Computed values

HSE06 with spin-orbit coupling predicts that Li$_2$O$_6$TeW [P2$_1$/c, monoclinic] (using the r²SCAN-relaxed structure) has a theoretical lowest direct bandgap of 4.83 eV. G0W0 from PBE predicts that layered Cs$_3$I$_9$Sb$_2$ (geometry from r2SCAN plus rVV10 nonlocal correlation) has a theoretical lowest direct bandgap of 2.30 eV. r2SCAN0 predicts that samarium scandate [Pnma] (remark: 4f levels left out) has a theoretical lowest direct bandgap of 7.43 eV. In the lab, SmScO3 (Pnma) shows a band gap of 5.55 eV (film, ellipsometry). r2SCANh gives Cs$_2$I$_6$Sn double perovskite (geometry from r2SCAN plus rVV10 nonlocal correlation) a theoretical lowest direct bandgap of 0.80 eV. PBE0 predicts that sylvanite (AgAuTe$_4$) has a theoretical lowest direct bandgap of 1.49 eV. HSE06 with spin-orbit coupling predicts that demicheleite-(I) (BiSI) [Pnma] (on the r2SCAN+rVV10 structure) has a theoretical lowest direct bandgap of 1.70 eV. Measurements on it find a smallest direct gap of 1.63 eV (room-temperature photoluminescence peak). CAM-B3LYP predicts that beta-CdO$_3$Te (using the r²SCAN-relaxed structure) has a theoretical lowest direct bandgap of 6.89 eV. PBEsol gives cubic CdF$_2$ a theoretical lowest direct bandgap of 3.43 eV. When CdF2 (Fm-3m) is measured, the smallest direct gap is 8.7 eV. HSE06 predicts that BiTe$_2$Tl [R$\bar{3}$m, rhombohedral] has a theoretical lowest direct bandgap of 0.79 eV. PBE0 predicts that CoP2 [P21/c] has a theoretical lowest direct bandgap of 1.18 eV. Measurements on it find a band gap of 0.34 eV (powder, temperature dependence of resistivity). r2SCAN0 gives In$_3$Ru [P4$_2$/mnm, tetragonal] a theoretical lowest direct bandgap of 1.84 eV. B3LYP gives monoclinic NaS$_2$Sb a theoretical lowest direct bandgap of 2.30 eV. In experiments on NaS2Sb (alloy, Fm-3m), the smallest direct gap is 2.0 eV (film, optical absorption). HLE17 predicts that NiO$_6$Ta$_2$ [P4$_2$/mnm, tetragonal] (lattice parameters and atomic positions from r2SCAN+U) has a theoretical lowest direct bandgap of 2.62 eV. an optimally tuned hybrid gives Li$_3$N [P6/mmm, hexagonal] (using the r²SCAN-relaxed structure) a theoretical lowest direct bandgap of 2.54 eV. PBE gives K$_2$O$_3$Si [P2$_1$/c, monoclinic] (remark: it relaxed far from the starting structure) a theoretical lowest direct bandgap of 3.75 eV. HSE06, corrected for spin-orbit coupling predicts that Pb3Bi(PO4)3 [Cc] has a theoretical lowest direct bandgap of 4.29 eV. r2SCAN0 gives pyrochlore O$_7$Ti$_2$Y$_2$ (using the r²SCAN-relaxed structure) a theoretical lowest direct bandgap of 5.59 eV. HISS gives skutterudite IrSb$_3$ (using the r²SCAN-relaxed structure) a theoretical lowest direct bandgap of 0.98 eV. PBE predicts that B$_8$Na$_2$O$_{13}$ [P2$_1$/c, monoclinic] has a theoretical lowest direct bandgap of 5.42 eV. PBE0 predicts that Ba2V4Te3O18 [C2/c] (on the r2SCAN structure) has a theoretical lowest direct bandgap of 4.99 eV. HSE06 gives cotunnite (Cl$_2$Pb) [Pnma, orthorhombic] (geometry from r2SCAN plus rVV10 nonlocal correlation) a theoretical lowest direct bandgap of 4.97 eV. Experimentally, it has a band gap of 4.86 eV (probably a direct gap, at an unstated temperature, from optical spectra, on microcrystals embedded in NaCl). G0W0 from r2SCAN predicts that orthorhombic Sb$_2$Se$_3$ (geometry from r2SCAN plus rVV10 nonlocal correlation) has a theoretical lowest direct bandgap of 1.50 eV. Experimentally, it has a smallest direct gap of 1.17 eV (orthorhombic, 298 K). PBE+D3 gives red bronze KMo$_3$O$_9$ a theoretical lowest direct bandgap of 0.70 eV. r2SCANh gives scheelite-type O$_4$PbW [I4$_1$/a, tetragonal] a theoretical lowest direct bandgap of 4.52 eV. Experiment gives it a band gap of 3.9 eV (scheelite). DD-r2SCANH with spin-orbit coupling gives wolframite InO$_4$Ta (using the r²SCAN-relaxed structure) a theoretical lowest direct bandgap of 6.39 eV. vdW-DF2 gives tephroite (Mn$_2$O$_4$Si) a theoretical lowest direct bandgap of 1.31 eV. B3LYP predicts that CsCuS$_3$Zr [Cmcm, orthorhombic] (using the r²SCAN-relaxed structure) has a theoretical lowest direct bandgap of 1.91 eV. Measurements on it find a band gap of 1.42 eV (diffuse reflectance). G0W0 from HSE06 predicts that BaGa4Se7 [Pc] (on the r2SCAN+rVV10 structure) has a theoretical lowest direct bandgap of 3.24 eV. Experiment gives it a band gap of 2.64 eV. B3LYP gives chalcopyrite AgGaS2 [I-42d] a theoretical lowest direct bandgap of 2.33 eV. In the lab, it shows a band gap of 2.75 eV (298 K). HSEsol gives In4Te3 [Pnnm] a theoretical lowest direct bandgap of 0.52 eV. In the lab, it shows a band gap of 0.48 eV. B3LYP predicts that Cs3Nb2AsSe11 [Cc] has a theoretical lowest direct bandgap of 2.50 eV. r2SCANh gives OZn a theoretical lowest direct bandgap of 2.15 eV. Measurements on it find a band gap of 3.4 eV (0 K).